First-principles data

HfCuGaAl (Pmmm, no. 47) by N12 => bulk modulus B$_{0}$ 108 GPa
KCaSb (P4/nmm, no. 129) by PBEsol => bulk modulus B$_{0}$ 20 GPa
gray arsenic by PET-OMAD-S (machine-learned potential) => bulk modulus B$_{0}$ 53 GPa [expt.: bulk modulus 63.1 GPa (298 K)]
AgCd2TlSe4 (I-42m) by PBEsol => bulk modulus B$_{0}$ 51 GPa
Mg3BN3 (P4/mmm), at 10 GPa by PBEsol => bulk modulus B$_{0}$ 157 GPa
Sc2GeTe (R-3m) by PBEsol => bulk modulus B$_{0}$ 74 GPa
Ga$_{3}$Al$_{3}$P$_{4}$Bi$_{2}$ (Pmm2, no. 25) by PBEsol => bulk modulus B$_{0}$ 68 GPa
Sc$_{6}$B$_{2}$InSn (Fm$\bar{3}$m, no. 225) by PET-OMAD-S (machine-learned potential) => bulk modulus B$_{0}$ 79 GPa
Ba2N2Cl (C2/c) by PET-OMAD-S (machine-learned potential) => bulk modulus B$_{0}$ 39 GPa
HfMgAl2 (P4/mmm) by PBEsol => bulk modulus B$_{0}$ 94 GPa
orthorhombic AlInGa4P2As4 (C222) by BEEF-vdW => bulk modulus B$_{0}$ 62 GPa
Ru$_{2}$PtAg (Pmmm, no. 47) by PET-OMAD-S (machine-learned potential) => bulk modulus B$_{0}$ 219 GPa
BaSr$_{5}$Ni$_{2}$O$_{8}$ (C2, no. 5) by PBEsol => bulk modulus B$_{0}$ 90 GPa
NaBVO$_{4}$ (I$\bar{4}$, no. 82) by PBEsol => bulk modulus B$_{0}$ 70 GPa
SrCaAgSb (F$\bar{4}$3m, no. 216) by PET-OMAD-S (machine-learned potential) => bulk modulus B$_{0}$ 38 GPa
rock-salt magnesium selenide (Fm$\bar{3}$m, no. 225) by PET-OMAD-S (machine-learned potential) => bulk modulus B$_{0}$ 63 GPa [expt.: bulk modulus 62.8 GPa (powder, energy-dispersive X-ray diffraction under pressure)]
K$_{4}$HCl$_{2}$Br (P2/m, no. 10) by PET-OMAD-S+D3(BJ) (machine-learned potential) => bulk modulus B$_{0}$ 17 GPa
Li$_{3}$SbSe$_{2}$S$_{2}$ (Fmm2, no. 42) by PET-OMat-S+D3(BJ) (machine-learned potential) => bulk modulus B$_{0}$ 32 GPa
Cs2CaI3Cl (Immm) by LDA => bulk modulus B$_{0}$ 19 GPa
Mg$_{2}$ZrO$_{4}$ (Imma, no. 74) by PET-OMAD-S (machine-learned potential) => bulk modulus B$_{0}$ 138 GPa
Ta$_{2}$W$_{2}$Co (I4/mmm, no. 139) by PBEsol (remark: not the ground state) => bulk modulus B$_{0}$ 248 GPa
GaIn3As2PSb (Cm) by PBEsol => bulk modulus B$_{0}$ 56 GPa
Ba2SrIn2AsP3 (Cm) by PET-MAD-S 1.6 (machine-learned potential) => bulk modulus B$_{0}$ 42 GPa
TaPt2S3Se3 (P3m1) by rVV10 => bulk modulus B$_{0}$ 47 GPa
hexagonal zinc selenide, at 2 GPa by PBEsol => bulk modulus B$_{0}$ 74 GPa [expt.: ZnSe (zincblende, F-43m) at ambient pressure: bulk modulus 62 GPa (ultrasonic)]
HfZrCGe (P-6m2) by MACE-MPA-0 (machine-learned potential) => bulk modulus B$_{0}$ 163 GPa
Cd$_{2}$Zn$_{4}$SOTe$_{4}$ (C2, no. 5) by PBEsol => bulk modulus B$_{0}$ 57 GPa
BaTcN$_{3}$ (Cmcm, no. 63) by SevenNet-l3i5 (machine-learned potential) => bulk modulus B$_{0}$ 61 GPa
Hf$_{3}$TiAl$_{2}$C$_{2}$ (P3m1, no. 156) by PBEsol => bulk modulus B$_{0}$ 142 GPa
CaYCdAg (F$\bar{4}$3m, no. 216) by MACE-MPA-0 (machine-learned potential) => bulk modulus B$_{0}$ 46 GPa
BaTiSe$_{3}$ (barium titanium selenide) (P4mm, no. 99) by SOGGA => bulk modulus B$_{0}$ 62 GPa
Zr$_{4}$AuAlN$_{2}$ (P$\bar{6}$m2, no. 187) by PBEsol => bulk modulus B$_{0}$ 160 GPa